Simulation summary

| Formula | Symmetry | System | Functional | Remark | V/N [Å³/atom] | measured |
|---|---|---|---|---|---|---|
| Mg5ZnO6 | No. 12 | - | PBEsol | - | 9 | - |
| In3P2As | P3m1 | - | PBE+D3(BJ) | - | 26 | - |
| K6ZnTe4 | No. 186 | - | PBE | - | 40 | - |
| InNaO | No. 123 | - | rev-vdW-DF2 | - | 17 | - |
| ordered Zr0.25Ti0.75Si | No. 6 | - | PET-OMat-S (machine-learned potential) | - | 16 | - |
| ZrTi2Si2Ge | No. 65 | at 15 GPa | PBE | - | 15 | - |
| FeCo3 | Cmmm | +2.25% uniaxial strain along [001] | MACE-MPA-0 (machine-learned potential) | - | 11 | - |
| GaSbSeTe2 | No. 44 | - | PBE | - | 28 | - |
| WCrP2I2 | No. 187 | - | rev-vdW-DF2 | - | 20 | - |
| cubic GaSb | - | - | r2SCAN | - | 29 | - |
| anatase (TiO2) | - | biaxially strained by +1% in the (001) plane | PET-OMat-S (machine-learned potential) | - | 12 | unstrained TiO2 (I41/amd): volume 12.01 Å³/atom (diffraction) |
| BaSnTi2O6 | No. 25 | - | MACE-MPA-0 (machine-learned potential) | doubtful: it relaxed to a cell whose proportions differ from the given one's by over 8% | 15 | - |
| Fe2CoPt5 | No. 123 | - | PET-OMat-S (machine-learned potential) | - | 14 | - |
| BiSbN2Cl2 | Cmmm | - | PBE | - | 20 | - |
| ZnS | No. 194 | - | LDA | - | 16 | ZnS (P63mc): volume 19.81 Å³/atom (diffraction) |
| Ge2CO2 | I-4m2 | -2.4% biaxial strain in the (001) plane | LDA | - | 11 | - |